Computed values

- MoNi (P4/mmm): DFT-r2SCAN (remark: without LO-TO splitting) highest phonon wavenumber at q = 0 (without LO–TO splitting) 244 1/cm
- Mg2CdZn2S5 (Imm2): MACE-MPA-0 (machine-learned potential) (remark: without LO-TO splitting) highest phonon wavenumber at q = 0 (without LO–TO splitting) 370 1/cm
- Sr2HfPbO6 (Pmm2): MACE-MPA-0 (machine-learned potential) (remark: without LO-TO splitting) highest phonon wavenumber at q = 0 (without LO–TO splitting) 695 1/cm
- hcp Co (P63/mmc): DFT-PBE (remark: without LO-TO splitting) highest phonon wavenumber at q = 0 (without LO–TO splitting) 233 1/cm
- cobalt monosilicide (Pm-3m), constrained to the RuSi lattice: DFT-PBE (remark: without LO-TO splitting) highest phonon wavenumber at q = 0 (without LO–TO splitting) 148 1/cm; vs expt.: unstrained CoSi (B20 cubic, P213): highest zone-centre phonon = 423.4 cm⁻¹ (single crystal, 40 K, inelastic neutron scattering)
- AuCu I, +2% isotropic strain within the (001) plane: PET-OMat-S (machine-learned potential) (remark: without LO-TO splitting) highest phonon wavenumber at q = 0 (without LO–TO splitting) 185 1/cm
- ordered Si0.5Ge0.5 (I-4m2), +2% strain applied along the [110] axis: Tersoff (force field) (remark: without LO-TO splitting) highest phonon wavenumber at q = 0 (without LO–TO splitting) 504 1/cm; vs expt.: Si0.5Ge0.5 (diamond-type random alloy, Fd-3m): highest zone-centre phonon = 490 cm⁻¹ (film, 300 K, Raman scattering)
- PbO, sheet, +2% uniaxial strain along a shortest lattice vector: rev-vdW-DF2 (remark: doubtful: the result may have an error that comes from the set-up or the analysis; without LO-TO splitting) highest phonon wavenumber at q = 0 (without LO–TO splitting) 482 1/cm
- ordered Cd0.8Hg0.2S (R3m): Stillinger-Weber (force field) (remark: without LO-TO splitting) highest phonon wavenumber at q = 0 (without LO–TO splitting) 380 1/cm
- Hf2MoN3 (P-3m1): PET-MAD-S 1.6 (machine-learned potential) (remark: without LO-TO splitting) highest phonon wavenumber at q = 0 (without LO–TO splitting) 585 1/cm
- germanium disulfide, two-dimensional (2D) nanosheet: SCAN (remark: doubtful: the result may have an error that comes from the set-up or the analysis; without LO-TO splitting) highest phonon wavenumber at q = 0 (without LO–TO splitting) 465 1/cm
- rock-salt titanium carbide, -1% strain applied along the [001] axis: MACE-MPA-0 (machine-learned potential) (remark: without LO-TO splitting) highest phonon wavenumber at q = 0 (without LO–TO splitting) 487 1/cm
- platinum diarsenide (Pnnm): DFT-PBEsol (remark: without LO-TO splitting) highest phonon wavenumber at q = 0 (without LO–TO splitting) 284 1/cm
- perovskite-type RbNbO3 (Amm2): DFT-PBEsol (remark: without LO-TO splitting) highest phonon wavenumber at q = 0 (without LO–TO splitting) 594 1/cm
- LaY4N5 (R-3m), +2% isotropic strain within the (0001) plane: PET-MAD-S 1.6 (machine-learned potential) (remark: without LO-TO splitting) highest phonon wavenumber at q = 0 (without LO–TO splitting) 532 1/cm
- MoSeTe (P-6m2), -4.5% isotropic strain within the (0001) plane: DFT (LDA) (remark: without LO-TO splitting) highest phonon wavenumber at q = 0 (without LO–TO splitting) 354 1/cm